- Al$_{3}$Co in P$\bar{3}$m1, (10$\bar{1}$0) face, d$_{slab}$ = 14.6 Å: BLYP magnetic moment 0.10 μB/atom
- AlIn$_{4}$AsSb$_{4}$ in Imm2: GGA-PBEsol (remark: without LO-TO splitting) highest zone-center phonon 307 cm-1
- CdSiPAs in Cc, (010) face, d$_{slab}$ = 8.1 Å: r2SCAN+D3(BJ) (remark: doubtful: it includes the strain energy of another functional's geometry) surface energy 0.86 J/m2
- Ga$_{2}$TeSe in P6$_{3}$mc, nanosheet, 1-layer: GW (G₀W₀@r2SCAN) theoretical band gap 2.83 eV [experimental value: GaTe0.5Se0.5 (alloy, monoclinic, C2/m): band gap 1.8 eV (nanostructure, photoluminescence)]